DFT results

A 2D sheet of STeTi (ε_xx = +3%, other strain components zero, x ∥ shortest lattice vector) was studied in r²SCAN+SOC, where its E_strained − E_unstrained equals 6.424 meV per atom and its uniaxial stress (tension positive) equals 1.835 N/m.
Within DFT (PBEsol), titanium dioxide in Pnma (under biaxial strain of -3% in the (001) plane) is found to have a maximum distance from Ti to its first-shell neighbors of 2.013 Å.
Within DFT (PBEsol), AlCCrTi in P3m1 (ε_[0001] = -1.5%, uniaxial) is found to have an electronic density of states near the Fermi level (within about 0.4 eV) of 0.608 states/eV per atom, an E_strained − E_unstrained of 2.374 meV per atom and a uniaxial stress (tension positive) of -4.174 GPa.
Au3In4Sn in P4mm was studied in PBE+D3, where its electronic density of states near the Fermi level (within about 0.2 eV) equals 0.428 states/eV per atom.
Within r2SCAN meta-GGA, RuCo3Si8 in R-3m (at 4 GPa) is found to have a cell parameter a of 3.730 Å, a lattice parameter c of 38.29 Å, a calculated density of 5.426 g/cm^3 and an average nearest-neighbor distance of 2.276 Å.
ordered Ga0.75Al0.25As in Amm2 was studied in DFT (PBEsol), where its energy difference ΔE with respect to the Pmm2 ordered configuration equals 0.010 meV per atom.
O6Si2Sn in C2 was studied in DFT (PBE) (remark: doubtful: it includes the strain energy of another functional's geometry), where its formation energy equals -2.17 eV per atom.
Within DFT (PBE), C2N2Nb3Ta in C2/m (under biaxial strain of +3% in the (100) plane) is found to have an atomic volume of 11.4 Å³ per atom.
CrF3O3V2 in P2_1 was studied in r2SCAN meta-GGA, where its maximum local spin moment equals 2.960 μB.
FeNi in Pm-3m was studied in DFT (PBE) (remark: doubtful: the cell is unstable against strain in DFT), where its C11 equals 119.7 GPa, its C12 equals 203.5 GPa and its C44 equals 81.63 GPa.
Within EAM (force field), TaWMo6 in Pm (-0.5% biaxial strain in the (001) plane) is found to have an atomic volume of 15.8 Å³ per atom.
Within SevenNet-l3i5 (machine-learned potential), GeHf2Nb2Si3 in Pm is found to have a minimum optical phonon frequency ω_min at the Γ point (imaginary modes negative) of 91.84 cm⁻¹.
half-Heusler FeSbTa in F-43m was studied in LDA (VWN), where its harmonic average of the effective mass of holes over crystal directions equals 0.936 mₑ.
LaMnZn2 in P4/mmm (-3% uniaxial strain along [100], other dimensions held) was studied in DFT-LDA, where its magnetization M equals 0.82 μ_B/atom.
B5InN3P3 in Amm2 was studied in r²SCAN+D3(BJ), where its electron effective mass equals 0.17 mₑ.
Within DFT (PBE), HfTi2VS8 in P2 is found to have a computed E_g of 0.00 eV.
Within DFT (PBEsol), LiSb3S8 in P21/c (at 3 GPa) is found to have an atomic volume of 20.4 Å³ per atom.
AlGaO6Sc2 in R3 was studied in r2SCAN meta-GGA, where its Hill shear modulus equals 94.31 GPa, its modulus of elasticity (Hill average) equals 243.8 GPa, its C11 equals 372.1 GPa, its C12 equals 179.8 GPa and its C13 equals 109.5 GPa.
Mn2Ni4CdSi in R-3m was studied in DFT (PBEsol), where its electronic density of states near the Fermi level (within about 0.2 eV) equals 0.629 states/eV per atom, its spin polarization near the Fermi level equals -17.77 % and its maximum local spin moment equals 3.206 μB.
Li3V3S5Se in Cm was studied in DFT (PBE), where its electronic density of states near the Fermi level (within about 0.4 eV) equals 0.475 states/eV per atom.
MgCd4S3Se2 in Cm was studied in DFT (PBE), where its mean radius of the first coordination shell around the cadmium site equals 2.794 Å.
vacancy-ordered double perovskite cesium chloroplatinate (ε_[111] = +1%, uniaxial) was studied in DFT (PBEsol) (remark: without LO-TO splitting), where its highest optical phonon frequency at Γ equals 334 cm⁻¹. As measured, unstrained Cs2PtCl6 (Fm-3m) has a highest zone-centre phonon of 338.9 cm⁻¹ (low-temperature Raman).
CdS3SeZn3 in R3m (under biaxial strain of +3% in the (0001) plane) was studied in DFT (PBEsol), where its E_strained − E_unstrained equals 14.97 meV per atom and its mean in-plane stress (negative in compression) equals 3.780 GPa.
dolomite-type B2O6SnSr (+3% equibiaxial strain in (0001), other strain components zero) was studied in DFT (PBE), where its ε_s equals 10.9.